{"compound": "HfN₆Ta₂Ti₃", "space_group": "P6̄m2, no. 187", "method": "HSE06", "formation energy [eV/atom]": -1.5}
{"compound": "Y2CuAu", "space_group": "Fm-3m", "method": "OFR2", "density of states within about 0.2 eV of the Fermi level [states/eV per atom]": 0.560, "mean Fermi velocity [10⁵ m/s]": 4.896}
{"compound": "LuSc2AlO6", "space_group": "R3", "method": "WC", "electron effective mass [m_e]": 1.83}
{"compound": "Br₂ClI", "space_group": "C2/m, no. 12", "system": "(001) in-plane biaxial strain of +3%", "method": "TPSSh", "computed band gap [eV]": 2.1}
{"compound": "ordered Si₀.₅Sn₀.₅", "space_group": "R3̄m, no. 166", "system": "+0.5% [0001] uniaxial strain", "method": "LAK", "density of states within about 0.2 eV of the Fermi level [states/eV per atom]": 0.160, "mean Fermi velocity [10⁵ m/s]": 4.437}
{"compound": "NiPdPt₂Si₂", "space_group": "P4̄m2, no. 115", "method": "PBEsol+DMFT", "largest lasting moment of a d shell in the paramagnet [μB]": 0.021, "largest instantaneous moment of a d shell [μB]": 0.941, "mass enhancement of the quasiparticles": 1.068}
{"compound": "Br₆TiTl₂", "space_group": "C2/m, no. 12", "method": "M05-2X", "computed band gap [eV]": 5.3}
{"compound": "NbRuP", "space_group": "F-43m", "method": "revPBE0", "computed band gap [eV]": 1.6}
{"compound": "AsGa₂In₂P₂Sb", "space_group": "P2, no. 3", "system": "pressure: 1 GPa", "method": "SevenNet-l3i5 (machine-learned potential)", "volume [Å³/atom]": 26}
{"compound": "LiNiPd₆Pt₄", "space_group": "I4/mmm, no. 139", "method": "GGA-PBEsol", "transverse speed of sound in a polycrystal [km/s]": 2.154, "elastic Debye temperature [K]": 299.0}
{"compound": "rocksalt calcium oxide", "expt.": "volume = 13.92 Å³/atom (298 K, diffraction)", "method": "r²SCAN", "volume [Å³/atom]": 14}
{"compound": "ordered AlTe₀.₇₅S₀.₂₅", "space_group": "Cm, no. 8", "method": "PET-MAD-S 1.6+D3(BJ) (machine-learned potential)", "shear modulus (Hill average) [GPa]": 16.11, "Young's modulus (Hill average) [GPa]": 39.93, "highest zone-centre vibration of the computed cell [cm⁻¹]": 437.6, "energy of mixing from AlTe and AlS in the P-3m1 structure [meV/atom]": 45.15, "Poisson's ratio (Hill average)": 0.239}
{"compound": "Al₃BaMg", "space_group": "I4̄m2, no. 119", "method": "HISS", "density of states within about 0.2 eV of the Fermi level [states/eV per atom]": 0.274, "shear modulus (Hill average) [GPa]": 39.75, "Young's modulus (Hill average) [GPa]": 93.91, "elastic constant C11 [GPa]": 86.52, "elastic constant C12 [GPa]": 28.50, "elastic constant C13 [GPa]": 29.31}
{"compound": "CaRh₃Sn₂", "space_group": "P6mm, no. 183", "method": "PET-OMat-S (machine-learned potential)", "bulk modulus [GPa]": 101}
{"compound": "Al₅As₆In", "space_group": "C222, no. 21", "method": "r²SCAN", "lattice constant a [Å]": 5.745, "lattice constant b [Å]": 17.23, "lattice constant c [Å]": 5.745, "density [g/cm³]": 4.085, "mean distance to the nearest neighbour [Å]": 2.472}
{"compound": "Co₆HfSc₄Ti", "space_group": "I4/mmm, no. 139", "method": "PBEsol+DMFT", "largest lasting moment of a d shell in the paramagnet [μB]": 0.355, "largest instantaneous moment of a d shell [μB]": 1.606, "mass enhancement of the quasiparticles": 1.629}